{"formula": "Ag2AsPN4", "sg": "I-4, No. 82", "xc": "HSE06", "conduction-band effective mass [mₑ]": 0.32}
{"formula": "LiPbCl3", "sg": "Pm", "xc": "HISS", "calculated min. direct gap [eV]": 5.340}
{"formula": "intermetallic YTiCu", "sg": "P4/nmm, No. 129", "case": "constrained to the YScCu lattice", "xc": "rMS-RPBEl", "total magnetic moment per atom [Bohr magnetons per atom]": 0.13}
{"formula": "C", "sg": "Fd-3m", "case": "-1.5% uniaxial strain along [110], other dimensions held", "xc": "r²SCAN", "average nearest-neighbor distance ⟨dNN⟩ [angstrom]": 1.528, "shortest C–neighbor distance in the first coordination shell [angstrom]": 1.528, "first-shell C bond distance (max.) [angstrom]": 1.542}
{"formula": "LaBiO2Se", "sg": "I4mm", "case": "on the lattice of LaBiO2Te", "xc": "B3PW91", "calculated energy band gap [eV]": 2.09}
{"formula": "intermetallic Y2Ni2Ga", "sg": "Immm, No. 71", "xc": "PBEsol", "mean density of states in a window of roughly ±0.2 eV centred on EF [states/eV per atom]": 0.708}
{"formula": "NbTi3C2N2", "sg": "Cmmm, No. 65", "xc": "HSE06", "calculated energy band gap [eV]": 0.00}
{"formula": "rhombohedral aluminum carbide", "case": "-1.5% uniaxial strain parallel to [1-100]", "experiment": "unstrained Al4C3 (R-3m): volume = 11.42 Å³/atom (diffraction)", "xc": "PBEsol", "mean atomic volume [Å³ per atom]": 11.4}